According to LAK, Mo3Au (Pm-3n, cubic) has a volume of 16.5 Å³ per atom.
At the r²SCAN level, SrIrPd (Imma, orthorhombic) (with the lattice vectors of SrIrNi) shows a bulk modulus of 187 GPa.
According to GGA-PBEsol, Ru3Ni (P63/mmc, hexagonal) (at a pressure of 8 GPa) (remark: doubtful) has a density of states within about 0.2 eV of the Fermi level of 1.203 states/eV per atom.
According to HSE, ordered AgInS0.5Te1.5 (C2, monoclinic) (at a pressure of 1.5 GPa) has a longest distance from Ag to its first shell of neighbours of 2.806 Å and a change in volume of -3.214 %.
At the r2SCAN+rVV10 level, Mn2CoSi (F-43m, cubic) shows a net moment of 2.13 μB per atom.
At the HSE level, Co3Pt2Cu2 (C2/m, monoclinic) (remark: doubtful: it includes the strain energy of another functional's geometry) shows an energy of formation of -0.18 eV per atom.
At the LDA level, PdAgSb4 (P4/mmm, tetragonal) shows a density of states within about 0.2 eV of the Fermi level of 0.390 states/eV per atom.
According to LDA, Ta2NbMo3 (P4/mmm, tetragonal) has a density of states within about 0.4 eV of the Fermi level of 0.751 states/eV per atom.
According to HSE06+D3(BJ), CsSrH3 (Pm-3m, cubic) (with the lattice vectors of CsCaH3) has a computed band gap of 3.58 eV.
At the r²SCAN level, GeSi5 (C222) shows a computed band gap of 0.66 eV.
According to PET-MAD-S 1.6+D3(BJ) (machine-learned potential), ε-InSe has a bulk modulus of 29 GPa. In the lab, InSe (3-layer polytype, R3m) shows a bulk modulus of 24 GPa (single crystal, single-crystal X-ray diffraction under pressure).
According to HSE, Mg6SSeTe4 (P3m1, trigonal) (sheared by +1.12% between the [0001] and [11-20] axes) has a computed smallest direct gap of 2.651 eV, a hole mass (harmonic mean over directions) of 0.574 m_e, an energy relative to the unstrained cell of 0.151 meV/atom and a shear stress of 0.140 GPa.
According to TASK, CsRbNaAs (P63mc, hexagonal) (at a pressure of 4 GPa) (remark: doubtful) has a hole mass (harmonic mean over directions) of 5.062 m_e.
At the GGA-PBEsol level, IrC6N6H3 (P-31m, trigonal) (remark: doubtful) shows a mean electron mass of 1.17 electron masses.
According to HSE, Ni7Ir (P4/mmm) has a density of states within about 0.2 eV of the Fermi level of 0.326 states/eV per atom, a spin polarisation near the Fermi level of -39.27 % and a largest spin moment on one atom of 1.041 μB.
According to GAM, ScCsMo2O8 (P-3m1) has a mean electron mass of 1.19 electron masses.
According to MS-PBEl, SrCd3Au4 (P3m1, trigonal) has a density of states within about 0.2 eV of the Fermi level of 0.395 states/eV per atom.
According to PET-OMAD-S (machine-learned potential), Sr2Zn2As3 (C2/m, monoclinic) has an energy of formation of -0.79 eV per atom.
According to PBEsol+SOC, SrCoCuZn (R3m) has a net moment of 0.15 μB per atom.
At the HSE level, Sc2In2GaN5 (R-3m) shows a lattice constant a of 3.197 Å, a lattice constant c of 38.51 Å, a density of 6.711 g/cm³ and a mean distance to the nearest neighbour of 2.237 Å.
According to r²SCAN, NaH6PO6 (P212121, orthorhombic) (remark: without LO-TO splitting) has a top optical phonon of 3719 cm⁻¹.
According to HSE, LaIrPdSb2 (P4/nmm) (on the lattice of LaCoPdSb2) has a density of states within about 0.2 eV of the Fermi level of 0.302 states/eV per atom.
At the HSE level, ZrNi2Cd3 (P6/mmm) shows a computed band gap of 0.00 eV.
At the PBEsol+D3 level, CdSe (R-3m) shows a mean electron mass of 0.06 electron masses. In experiments on CdSe (P63mc), the electron mass is 0.13 m_e (at Γ).
According to HSE, CdAl2O4 (Imma) (on the lattice of CdFe2O4) has a mean distance to the nearest neighbour of 1.946 Å and a mean distance from the Al site to its first shell of neighbours of 1.990 Å.
According to HSE06+D3, La2PbI2 (R-3m, rhombohedral) ((001) in-plane biaxial strain of -0.5%) has a strain normal to the (001) plane of 0.401 %.
At the HISS level, Pt2Cu2Mn (R-3m, rhombohedral) (remark: not the ground state) shows a volume of 14.2 Å³ per atom.
According to GGA-PBEsol, MnPtFe4 (Cmmm, orthorhombic) has a density of states within about 0.2 eV of the Fermi level of 0.889 states/eV per atom, a spin polarisation near the Fermi level of 16.62 % and a largest spin moment on one atom of 3.002 μB.
According to SevenNet-l3i5 (machine-learned potential), YAuSn2S4 (P2/m) has a volume of 23.3 Å³ per atom.
According to EV93, Co2AgPd (P21/m, monoclinic) (with the lattice vectors of Co2NiPd) has a density of states within about 0.2 eV of the Fermi level of 0.696 states/eV per atom, a spin polarisation near the Fermi level of -63.66 % and a largest spin moment on one atom of 1.762 μB.
At the SevenNet-l3i5 (machine-learned potential) level, BaCoZn3 (Pm-3m, cubic) (remark: without LO-TO splitting) shows a top optical phonon of 306 cm⁻¹.
At the GGA-PBEsol level, Al7PSb6 (I-4m2, tetragonal) shows a transverse speed of sound in a polycrystal of 2.734 km/s and an elastic Debye temperature of 298.9 K.